Calculated properties

Experiment gives KLaTe2 (R-3m) a volume of 38.36 Å³/atom (diffraction). When KLaTe2 (space group R-3m) is calculated with r2SCAN, the volume per atom is 39 Å³ per atom.